DFT results

Compound; Space group; System; experiment; Functional; V/N [Å^3/atom]
ordered Hg0.5Cd0.5Se0.5Te0.5; Pmm2, no. 25; -; -; PET-OMat-S (machine-learned potential); 33.5
Sb2Se2Te; R3m, no. 160; under biaxial strain of -2% in the (0001) plane; unstrained Sb2Se2Te (R3m): volume = 28.79 Å³/atom (diffraction); PBE+D3(BJ); 27.3
umangite (Cu3Se2); -; under biaxial strain of +1.5% in the (001) plane; unstrained Cu3Se2 (P-421m): volume = 17.54 Å³/atom (diffraction); PBEsol; 17.0
MnPtTe2; Imm2, no. 44; under biaxial strain of +1.2% in the (001) plane; -; PET-OMat-S (machine-learned potential); 22.5
TiGaSb; Fdd2, no. 43; -; -; PBEsol; 17.9
Zn2SSe; P-4m2; -; -; MS2; 20.9
CsOs2O6; Fd-3m; -; -; PET-OMAD-S (machine-learned potential); 14.5
TiN; -; under uniaxial strain of +1% in the [001] direction; unstrained TiN (Fm-3m): volume = 9.51 Å³/atom (diffraction); r2SCAN; 9.6